Calculations on Na₄HF₃ [Pm3̄m] with PBEsol yield a formation energy of -2.1 eV/atom. With PBEsol, we obtain for CuIrMoW [Pmm2] a formation energy of 0.0 eV/atom. Calculations on ordered Ta₀.₅Nb₀.₅W [P4/mmm] with PBEsol yield a formation energy of -0.1 eV/atom. Calculations on Cd2SSe [P3m1] with PET-OMat-S (machine-learned potential) yield a formation energy of -0.6 eV/atom. With MACE-MPA-0 (machine-learned potential), we obtain for AlCuPt₂ [P4/mmm] a formation energy of -0.7 eV/atom. With SevenNet-0 (machine-learned potential), we obtain for SnInAu [P4/nmm] a formation energy of -0.2 eV/atom. When Ni3C (R-3c) is measured, the formation enthalpy is 9.2 kcal/mol (298 K). Calculations on nickel carbide [P6₃22] with PET-OMat-S (machine-learned potential) yield a formation energy of 0.0 eV/atom. With PBE, we obtain for VNbB [P3m1] a formation energy of -0.2 eV/atom. Calculations on NbZr₂CN₂ [I4mm] with SevenNet-l3i5 (machine-learned potential) yield a formation energy of -1.2 eV/atom. Experiment gives Li2S (Fm-3m) a formation enthalpy of -441.4 kJ/mol (298 K). With PET-OMat-S (machine-learned potential), we obtain for antifluorite lithium sulfide [Fm3̄m] a formation energy of -1.4 eV/atom. With AM05, we obtain for Ta2RuCu [I4/mmm] a formation energy of -0.1 eV/atom. With r2SCAN, we obtain for Cu₂PtNi [I4/mmm] a formation energy of -0.1 eV/atom. With PBEsol, we obtain for TaZr₂C₂N [P3̄m1] a formation energy of -1.2 eV/atom. Calculations on AuCuPd₂ [P3m1] with PET-OMat-S (machine-learned potential) yield a formation energy of 0.0 eV/atom. In the lab, TiSi2 (Fddd) shows a formation enthalpy of -160 kJ/mol (mass spectrometry). Calculations on titanium disilicide [I4/mcm] with PBEsol yield a formation energy of -0.1 eV/atom. With PBE, we obtain for VZrC₂ [P4/mmm] a formation energy of -0.5 eV/atom.